Calculated properties

r²SCAN+rVV10 gives Ga4Hf4N4S3 in P-3m1, no. 164 a computed energy gap of 0.00 eV.

DFT-HSE06 gives CuNbO3 in R3c, no. 161 a computed direct band gap of 1.84 eV. When CuNbO3 (C2/m) is measured, the smallest direct gap is 2.09 eV (powder, diffuse reflectance).

r²SCAN+U with the gap of HSE06, with independent particles gives Cu2CdO4 in I41/a, no. 88 a film extinction coefficient at 365 nm of 1.47 and a Re(ñ) of the film at 365 nm of 3.76.

DFT-r2SCAN predicts that TaRu2 in Pnma has an atomic volume of 15.0 Å^3/atom.

r²SCAN+U gives trigonal Mn2Sb2O7 an atomic volume of 11.9 Å^3/atom. In experiments on it, the volume is 11.81 Å³/atom (diffraction).

DFT-r2SCAN predicts that Cd2Sn2GeTe3Se2 in R3m, no. 160 has a computed energy gap of 0.93 eV.

r²SCAN+U gives Cu2Ta4O11 in C2, no. 5 an enthalpy of formation of -2.71 eV atom⁻¹.

Boltzmann equation in PET-MAD, on a structure that the potential relaxed and DFT didn't predicts that InGeTe in R-3m (temperature: 300) has an average phonon broadening relative to mode frequency at 300 K from the BTE with a machine-learning force field of 0.60 %, a relative coherence contribution to the lattice thermal conductivity at 300 K (BTE, machine-learned potential) of 0.00 %, a four-phonon scattering fraction for heat-carrying phonons at 300 K (BTE, MLIP) of 19.0 % and a thermal-conductivity-weighted median phonon mean free path at 300 K from the BTE with a machine-learning interatomic potential of 80.2 nm.

HISS predicts that hexagonal GaN has a computed bandgap energy E_g from HISS of 4.05 eV and a computed excess of the smallest direct bandgap over the fundamental bandgap at the HISS level of 0.00 eV. As measured, GaN (P63mc) has a band gap of 3.45 eV (wurtzite, 298 K).

DFT-r2SCAN gives the (10-11) surface of Li7Si2 in P-3m1 a surface energy per unit area of 0.76 J m-2.

Boltzmann equation in PET-MAD, on a structure that the potential relaxed and DFT didn't gives ZnO in Cmc21, no. 36 (temperature: 300) a relative coherence contribution to the lattice thermal conductivity at 300 K (BTE, machine-learned potential) of 2.03 %, a four-phonon scattering fraction for heat-carrying phonons at 300 K (BTE, MLIP) of 11.1 %, a thermal-conductivity-weighted median phonon mean free path at 300 K from the BTE with a machine-learning interatomic potential of 71.3 nm, a κ_lat (a axis, 300 K, MLIP-BTE) of 14.95 W/m-K, a phononic thermal conductivity κ_ph parallel to the crystallographic b axis at 300 K from the BTE with a machine learning potential (MLP) of 16.70 W/m-K and a lattice thermal conductivity κ_L in the c direction at 300 K from the phonon BTE with a machine learning interatomic potential of 13.27 W/m-K. In experiments on ZnO (P63mc), the thermal conductivity is 54 W/(m K) (single crystal, along c, 300 K). In experiments on ZnO (wurtzite, P63mc), the thermal conductivity is 60 W/(m K) (in the basal plane).

DFT-HSE06 predicts that Be3GeAs2Te2 in P-4m2, no. 115 has a computed energy gap of 1.25 eV.